First-principles data

[r2SCAN+rVV10] gamma-MnS in P63mc: ρ = 3.43 g/cm^3, energy relative to the most stable decomposition products = 8 meV per atom, atomisation energy per atom = 4.37 eV/atom; vs measured: density 3.248 g/cm³ (wurtzite); MnS (phase not stated): cohesive energy 185 kcal/mol, or 4.01 eV per atom (four-coordinate structure)
[r2SCAN] Li5CSe2 in C2/m: volume per atom = 16.4 A^3/atom
[r2SCAN] Re₂BeSi₃ in P4mm: shear modulus = 207 GPa, elastic modulus = 487 GPa
[r2SCAN] CsCrSnBi₂ in Pm: ρ = 6.30 g/cm^3, energy relative to the most stable decomposition products = 108 meV per atom, atomisation energy per atom = 2.52 eV/atom, electronic density of states at the Fermi level N(EF) = 0.44 per eV per atom
[HSEsol] ZnGaBS₄ in I4̄: formation energy = -0.75 eV/atom
[G0W0 from r2SCAN] magnesium sulfate (MgSO₄) in Pnma: smallest direct energy gap from single-shot GW with r²SCAN orbitals and eigenvalues = 9.79 eV, G₀W₀/r²SCAN gap difference Eg(direct) − Eg(fundamental) = 0.06 eV
[HSE06] Ba4Ta2O9 in P-3m1: formation energy = -3.02 eV/atom
[r2SCAN] palladium trifluoride (PdF₃) in P3̄1c: volume per atom = 12.7 A^3/atom; vs measured: PdF3 (R-3c): volume 12.78 Å³/atom (diffraction)
[r2SCAN] RbFe₂S₃ in Cmcm: ρ = 3.35 g/cm^3, energy relative to the most stable decomposition products = -41 meV per atom, atomisation energy per atom = 4.09 eV/atom
[r2SCAN+rVV10 with independent particles and HSE06's gap] AlSn₂PO₆ in P3̄1c, gap: HSE06, wavelength: 589, thickness: 500: electronic contribution to the relative permittivity at the independent-particle level = 4.32
[r2SCANh] K2NaAlH6 in Fm-3m: theoretical smallest direct band-gap energy Eg,dir = 4.10 eV, ρ = 1.72 g/cm^3, energy relative to the most stable decomposition products = -31 meV per atom
[PBEsol] Rb₂PaTaSe₆ in P6₃mc: formation energy = -1.10 eV/atom